First-principles data

Compound, Symmetry, Case, Functional, Remark, Result, expt.
Mg5STe4, R3m, -, DFT-LDA, -, theoretical density 3.653 g/cc; mean NN distance 2.655 angstrom; unit-cell parameter a 4.394 angstrom; c-axis lattice parameter 54.16 angstrom; mean distance between the magnesium site and the 4 closest atoms 2.701 angstrom, -
AuCdSb, F-43m, [001] axis strained uniaxially by +2.4%, GGA-PBE, -, theoretical density 9.594 g/cc; mean NN distance 2.895 angstrom; shortest bond length from Au to its first coordination sphere 2.895 angstrom; longest Au bond length in the first coordination shell 2.895 angstrom; avg. transverse strain ε_T -0.995 %, -
In2MnSr, I4/mmm, -, GGA-PBE, not the ground state, theoretical density 5.584 g/cc; mean NN distance 3.111 angstrom; unit-cell parameter a 4.805 angstrom; c-axis lattice parameter 19.18 angstrom; mean distance between the indium site and the 4 closest atoms 3.121 angstrom, -
HfSn3S4O4, Cmmm, -, GGA-PBE, -, theoretical density 5.787 g/cc; mean NN distance 2.252 angstrom; unit-cell parameter a 6.884 angstrom; b lattice parameter 8.723 angstrom; c-axis lattice parameter 6.948 angstrom; mean radius of the first coordination shell around the tin site 2.168 angstrom, -
Al2As3In4N3, Pmm2, -, GGA-PBEsol, -, theoretical density 5.646 g/cc; mean NN distance 2.230 angstrom; unit-cell parameter a 3.620 angstrom; b lattice parameter 3.913 angstrom; c-axis lattice parameter 16.19 angstrom; mean distance between the nitrogen site and the 4 closest atoms 2.149 angstrom, -
NiSi2, Fm-3m, -, GGA-PBEsol, -, theoretical density 4.875 g/cc; mean NN distance 2.334 angstrom; unit-cell parameter a 5.389 angstrom; mean distance between the nickel site and the 8 closest atoms 2.334 angstrom, "density 4.83 g/cm³ (cubic, 298 K), a = 5.416 Å (cubic)"
InN2Y, I41/amd, -, GGA-PBE, -, theoretical density 6.894 g/cc; mean NN distance 2.323 angstrom; unit-cell parameter a 4.886 angstrom; c-axis lattice parameter 9.351 angstrom; mean distance between the indium site and the 6 closest atoms 2.398 angstrom, -
hcp nickel, -, -, GGA-PBE, -, theoretical density 8.930 g/cc; mean NN distance 2.485 angstrom; unit-cell parameter a 2.485 angstrom; c-axis lattice parameter 4.081 angstrom; minimum pair distance r_min around Ni sites 2.485 angstrom, "a = 2.5, c = 4.09 Å (hexagonal, condensed from nickel vapour); Ni (fcc, Fm-3m): density 8.89 g/cm³"
CaHf2O6Sr, P4/mmm, -, GGA-PBEsol, -, theoretical density 7.002 g/cc; mean NN distance 2.218 angstrom; unit-cell parameter a 5.797 angstrom; c-axis lattice parameter 4.098 angstrom; mean distance between the hafnium site and the 6 closest atoms 2.049 angstrom, -
B82 InNi2, -, -, GGA-PBE, -, theoretical density 9.077 g/cc; mean NN distance 2.539 angstrom; unit-cell parameter a 4.319 angstrom; c-axis lattice parameter 5.258 angstrom; mean radius of the first coordination shell around the nickel site 2.750 angstrom, "a = 4.18, c = 5.13 Å (B82)"
CoGa5Sc, P4/mmm, -, GGA-PBE, -, theoretical density 6.574 g/cc; mean NN distance 2.577 angstrom; unit-cell parameter a 4.148 angstrom; c-axis lattice parameter 6.643 angstrom; mean distance between the scandium site and the 12 closest atoms 2.906 angstrom, -
SrAlSn, P63/mmc, -, r²SCAN, -, theoretical density 4.484 g/cc; mean NN distance 2.949 angstrom; unit-cell parameter a 4.612 angstrom; c-axis lattice parameter 18.76 angstrom; mean distance between the aluminum site and the 7 closest atoms 3.051 angstrom, -
Y2HfGeO7, Cm, -, GGA-PBE, -, "theoretical density 6.361 g/cc; mean NN distance 1.986 angstrom; unit-cell parameter a 26.36 angstrom; b lattice parameter 3.652 angstrom; c-axis lattice parameter 5.899 angstrom; ∠(a, c) of the conventional cell 95.98 degrees", -
Ni2Pt, P-3m1, -, GGA-PBEsol, -, theoretical density 14.08 g/cc; mean NN distance 2.485 angstrom; unit-cell parameter a 2.629 angstrom; c-axis lattice parameter 6.154 angstrom; mean distance between the platinum site and the 12 closest atoms 2.625 angstrom, -
cubic Laves phase Co2Lu, Fd-3m, -, GGA-PBEsol, -, theoretical density 11.60 g/cc; mean NN distance 2.598 angstrom; unit-cell parameter a 6.949 angstrom; mean distance between the lutetium site and the 16 closest atoms 2.913 angstrom, a = 7.123 Å (C15 Cu2Mg type)
B2 LiPd, -, -, GGA-PBE, -, theoretical density 7.029 g/cc; mean NN distance 2.591 angstrom; unit-cell parameter a 2.992 angstrom; mean distance between the palladium site and the 8 closest atoms 2.591 angstrom, a = 2.986 Å (diffraction)